Computed values

Cs4PtCN2 (C2/m) | DFT (r2SCAN) | atomic volume 35.8 Å^3/atom
1T-manganese disulphide (P-3m1) | DFT (r2SCAN) | atomic volume 19.5 Å^3/atom [measured: MnS2 (Pa-3): volume 18.76 Å³/atom (diffraction)]